Compound & Space group & Case & Functional & Average volume per atom [Å³/atom] & lab value \\
\hline
FeMnNi & No. 42 & +1% uniaxial strain along [100] & MEAM (force field) & 11.8 & - \\
Y4Sc2InGaN8 & Cm & -3.6% biaxial strain in the (001) plane & DFT-PBEsol & 12.2 & - \\
InYAl2N4 & No. 25 & - & PET-OMAD-S (machine-learned potential) & 12.7 & - \\
Ti2NbCu3 & No. 156 & - & PET-OMat-S (machine-learned potential) & 14.9 & - \\
Hf4S7Se & No. 160 & - & PET-OMAD-S (machine-learned potential) & 22.4 & - \\
TiO2 & P3221 & - & DFT-PBEsol & 19.6 & TiO2 (P42/mnm): volume = 10.38 Å³/atom (diffraction) \\
B8N7Sb & Fmm2 & - & rev-vdW-DF2 & 10.5 & - \\
DyPtBi & F-43m & - & LDA+U & 24.1 & - \\
LiInAuSn & No. 216 & - & DFT (LDA) & 19.3 & - \\
CoGe2 & No. 64 & +0.5% biaxial strain in the (001) plane & PET-MAD-S 1.6 (machine-learned potential) & 14.1 & - \\
GeSi3 & No. 63 & - & DFT (LDA) & 20.1 & - \\
In2AuGaP4 & No. 25 & -2.4% biaxial strain in the (100) plane & PET-MAD-S 1.6 (machine-learned potential) & 22.5 & - \\